Simulation summary

[HSE06+D3] lithium phosphide (P63/mmc, no. 194): mean atomic volume = 13.2 Å³ per atom; vs experiment: volume = 14.63 Å³/atom (167 K, diffraction)
[r2SCAN] GaIrSr2 (R3m, no. 160): avg. imaginary dielectric constant from band-to-band transitions (800–2500 nm) = 25.8, average 700–1350 nm optical absorption per particle volume for a small spherical nanoparticle in water = 13.4 μm² per μm³, average 400–700 nm optical absorption per particle volume for a small spherical nanoparticle in water = 24.9 μm² per μm³
[HSE06+D3] PtLi2O2 (Immm, no. 71): enthalpy of formation = -1.46 eV atom⁻¹
[HSE06] orthorhombic silver aluminate: lattice thermal conductivity along the a axis at room temperature from the Boltzmann transport equation with HSE06 = 1.97 W/m-K, b-axis lattice thermal conductivity at room temperature (HSE06, phonon BTE) = 2.35 W/m-K, phonon thermal conductivity along c at room temperature from Boltzmann transport calculations with the HSE06 hybrid functional = 2.27 W/m-K, phonon mean free path at 50% cumulative lattice thermal conductivity at room temperature (BTE, HSE06) = 21.0 nm, directionally averaged lattice thermal conductivity κ_L of the isotopically pure crystal at room temperature from the HSE06 phonon BTE = 2.20 W/m-K, fraction of the scattering of heat-carrying phonons arising from four-phonon (4ph) processes in an HSE06 Boltzmann transport calculation at room temperature = 27.7 %
[r2SCAN] SrGe4O9 (C2): BTE-calculated LTC along the a axis at room temperature using r2SCAN = 4.98 W/m-K, lattice thermal conductivity along the b axis at room temperature (BTE, r2SCAN) = 3.72 W/m-K, κ_L,c(300 K) from DFT (r2SCAN) + phonon BTE = 7.78 W/m-K, phonon mean free path at 50% cumulative lattice thermal conductivity at room temperature (BTE, r2SCAN) = 24.2 nm, isotope-pure κ_ph at room temperature, averaged over directions (BTE, r2SCAN) = 5.37 W/m-K, four-phonon scattering fraction for heat-carrying modes at room temperature from the Boltzmann transport equation with r2SCAN = 4.1 %
[r²SCAN with the coupling to phonons] Ni2ScGe (P63/mmc, no. 194): linear specific heat coefficient at the r2SCAN level = 6.29 mJ/(mol K²)
[r2SCAN] Ni12Fe3Nb (P4/mmm, no. 123) (remark: the magnetic order is undecided): net magnetic moment μ = 0.00 μB per atom
[Boltzmann equation in r²SCAN] Ca2Ge3O8 (C2/m, no. 12), temperature: 300: average lattice thermal conductivity at room temperature (r2SCAN) = 7.58 W/m-K, κ_lat along the lowest-conductivity axis (T = 300 K, BTE, r²SCAN) = 5.99 W/m-K, anisotropy factor κ_lat(max)/κ_lat(min) at room temperature from the BTE with the r2SCAN meta-GGA = 1.70, average relative linewidth ⟨Γ/ω⟩ at room temperature from the r2SCAN phonon Boltzmann equation = 2.40 %, fractional contribution of intermode tunnelling to κ_ph at room temperature from the phonon Boltzmann equation in r2SCAN = 6.00 %
[r2SCAN] Cr3Si-type OsMo3: spin polarization of the current (negative for minority spin) = 0.00 %, lowest intraband plasma frequency over all polarization directions = 5.09 eV, largest principal plasma frequency = 5.09 eV, electron mean free path–resistivity product λρ_0 = 8.3 10⁻¹⁶ Ω m², ρλ along the best axis = 8.3 10⁻¹⁶ Ω m², ρλ figure of merit along the least favorable axis = 8.3 10⁻¹⁶ Ω m²
[r2SCAN] orthorhombic perovskite VYbO3: maximum local magnetic moment = 1.24 μ_B, μ_0M = 0.21 T; vs experiment: ordered moment = 1.37 μB (for V, 1.5 K, neutron powder diffraction)
[PBEsol] ordered AgIn0.5Ga0.5S2 (I-4, no. 82), temperature: 300: c-axis lattice thermal conductivity at room temperature (BTE, PBEsol) = 1.03 W/m-K
[r2SCAN] Al2Mn3B2 (Cmmm, no. 65), (101) surface plane: E_vac − E_F = 4.65 eV